First-principles data

TaSnS2 (space group P6_3/mmc) by r²SCAN (remark: doubtful) → DOS within ~0.4 eV of E_F 0.237 states/eV per atom
Sr4Sn2BiSbP4 (space group I4mm) by revPBE → DOS within ~0.4 eV of E_F 0.285 states/eV per atom
ZrTa2C3 (space group Pmmn), C-site N (N(C)) (next to 2 Ta and 4 Zr), 8.33% N by r²SCAN → DOS within ~0.4 eV of E_F 0.269 states/eV per atom
TaNbRu6 (space group P4/mmm), Ru-site Pd (Pd(Ru)) (next to 8 Ru and 4 Ta), 1 in 24 by r²SCAN → DOS within ~0.4 eV of E_F 1.035 states/eV per atom
NbS2, isolated sheet by r2SCAN+SOC → DOS within ~0.4 eV of E_F 0.677 states/eV per atom
SnGeSiC (space group Pmn2_1) by r²SCAN → DOS within ~0.4 eV of E_F 0.270 states/eV per atom, excess enthalpy over a mechanical mixture of Pmn21 Ge2SiC and Pmn21 Sn2SiC -24.32 meV atom⁻¹
SnPb2CGe2 (space group P3m1), neutral Ge on the Sn site (Ge(Sn)), 24-atom cell by GGA-PBE → DOS within ~0.4 eV of E_F 0.244 states/eV per atom
LaAu2 (space group Imma), neutral La monovacancy (V(La)), 24-atom cell by GGA-PBE → DOS within ~0.4 eV of E_F 0.666 states/eV per atom
rock-salt NbC, neutral Nb monovacancy (V(Nb)), 54-atom cell by optB88-vdW → DOS within ~0.4 eV of E_F 0.336 states/eV per atom
NbWTe4 (space group P-6m2), Te-site Bi (Bi(Te)) (next to 3 Nb), 1 in 16 by rev-vdW-DF2 → DOS within ~0.4 eV of E_F 0.469 states/eV per atom
L11 PdPt (space group R-3m), Zn substituting for Pd, 1 in 16 by DFT-LDA (remark: doubtful) → DOS within ~0.4 eV of E_F 1.389 states/eV per atom
TaWTe4 (space group Pmn2_1) by GGA-PBE → DOS within ~0.4 eV of E_F 0.369 states/eV per atom
Si3C (space group P3m1), C-site P (P(C)), 1 in 9 by DFT-LDA → DOS within ~0.4 eV of E_F 0.232 states/eV per atom
NbW2SnS8 (space group P-6m2), neutral S monovacancy (V(S)) (site 1 of 4), 36-atom cell by rev-vdW-DF2 → DOS within ~0.4 eV of E_F 0.309 states/eV per atom
NbWS4 (space group P-6m2), neutral Nb vacancy, 24-atom cell by DFT-LDA → DOS within ~0.4 eV of E_F 0.268 states/eV per atom
TaNbAsP (space group Cm), under -0.75% of biaxial strain in the (010) plane (on the ordered crystal's own axes) by r²SCAN → DOS within ~0.4 eV of E_F 0.206 states/eV per atom
TaGe2 (space group P3_212), neutral interstitial H (H(i)), 27-atom cell by GGA-PBEsol → DOS within ~0.4 eV of E_F 0.312 states/eV per atom
In3GaSb4 (space group P3m1), Sb-site Te (Te(Sb)) (site 3 of 4), 25% Te by GGA-PBEsol → DOS within ~0.4 eV of E_F 0.222 states/eV per atom
HfTiSSe3 (space group P3m1) by vdW-DF-cx → DOS within ~0.4 eV of E_F 0.219 states/eV per atom
ZrTiSi2Ge2 (space group P2), Zr-site W (W(Zr)) (next to 6 Ge and 4 Si), 1 in 4 by GGA-PBEsol → DOS within ~0.4 eV of E_F 0.301 states/eV per atom
2H-BaCoO3 by AM05 → DOS within ~0.4 eV of E_F 0.457 states/eV per atom, degree of spin polarisation around E_F -67.45 %, maximum spin magnetic moment on a single atom 0.775 μ_B [experiment: ordered moment 0.53 μB (hexagonal, chains of face-sharing CoO6 octahedra, for Co, neutron powder diffraction)]
Sn4As3 (space group R-3m) by optB88-vdW → DOS within ~0.4 eV of E_F 0.313 states/eV per atom
hessite (Ag2Te) by r²SCAN → DOS within ~0.4 eV of E_F 0.118 states/eV per atom
MoFe2B4 (space group Immm) by GGA-PBEsol → DOS within ~0.4 eV of E_F 0.541 states/eV per atom, degree of spin polarisation around E_F -48.55 %, maximum spin magnetic moment on a single atom 0.658 μ_B